According to PET-MAD-S 1.6 (machine-learned potential), BiInCsH (space group P3m1) has a volume of 33.2 Å³ per atom.
At the DFT (r2SCAN) level, Zn₃Mg₆Sr₂ (space group P6̄2m) shows a volume of 25.8 Å³ per atom.
At the rSCAN level, MgPb₂GeSe₂S₂ (space group C2) shows a volume of 24.2 Å³ per atom.
At the DFT-PBEsol level, Ir₂Zr₂SiGe (space group Pmn2₁) shows a volume of 16.1 Å³ per atom.
According to DFT (r2SCAN), Al₄YLaCa₂Si₄ (space group C2/m) has a volume of 22.0 Å³ per atom.
According to DFT (r2SCAN), MnCrY₂O₆ (space group P2₁/c) (remark: not the ground state) has a volume of 11.1 Å³ per atom.
According to DFT-PBEsol, W₃V (space group Fm3̄m) has a volume of 15.0 Å³ per atom.
According to DFT (r2SCAN), Ni₇Ti₅ (space group P3̄m1) has a volume of 12.8 Å³ per atom.
At the PET-MAD-S 1.6 (machine-learned potential) level, Nb3VW3 (space group Cm) shows a volume of 16.6 Å³ per atom.
According to r2SCANh, AgScRbCsF₆ (space group R3) has a volume of 17.6 Å³ per atom.
At the DFT (r2SCAN) level, LaAlO3 (space group C2/c) shows a volume of 14.4 Å³ per atom. In the lab, LaAlO3 (Pm-3m) shows a volume of 11.08 Å³/atom (diffraction).
At the SevenNet-0+D3(BJ) (machine-learned potential) level, SnZrSSe₃ (space group Pm) shows a volume of 23.9 Å³ per atom.